First-principles data

## C40 VSi$_{2}$
rMS-RPBEl results
remark: doubtful: it includes the strain energy of another functional's geometry
formation energy per atom: -0.47 eV per atom
lab value: formation enthalpy = -112 kJ/mol, or -0.388 eV per atom (give or take 0.021, by high-temperature calorimetry)

## Ti$_{3}$Ga intermetallic (Pm$\bar{3}$n), neutral antisite titanium on the gallium sublattice (Ti$_\text{Ga}$), supercell of 32 atoms
DFT (r2SCAN) results
average outward relaxation of the first-neighbor shell around the defect: -0.022 Å
largest host-atom relaxation distance: 0.059 Å